First-principles data

Ni5Ir (C2/m)
functional: r2SCAN
shear modulus of elasticity: 106 GPa
modulus of elasticity: 276 GPa

imiterite (HgAg2S2) (P2_1/c, No. 14)
functional: r2SCAN
volume: 20.8 Å³ per atom
observed: volume = 20.34 Å³/atom (diffraction)

ZrZnAl2 (P4/mmm), no spin
functional: r2SCAN
volume: 16.7 Å³ per atom

(100)-oriented Cs3SbSe3 surface (P2_13, No. 198)
functional: band alignment in G0W0 (on r2SCAN's bands)
IP (G0W0): 5.16 eV
G0W0 electron affinity: 1.14 eV
height of the G0W0 conduction band minimum above the proton reduction level at pH 7: 2.88 eV
G0W0 driving force for oxygen evolution at pH 7: -0.10 eV
G₀W₀ minimum band-edge margin for overall water splitting at neutral pH on the lowest-energy surface: -0.10 eV

palladium diselenide (C2/c, No. 15)
functional: HSE06
calculated direct band gap: 0.75 eV

Ca3SiO5 (P63mc), neutral Si vacancy
functional: r2SCAN
M_tot(with vacancy) − M_tot(pristine): 2 μB

SnAl31V64C32 (P-6m2, No. 187)
functional: r2SCAN
E_f: -0.58 eV per atom

TaWS4 (Pm), metal: Li
functional: r2SCAN+rVV10
reduction limit V_red (vs. Li): 2.59 V
specific capacity for the first step of reduction by lithium: 18 mAh/g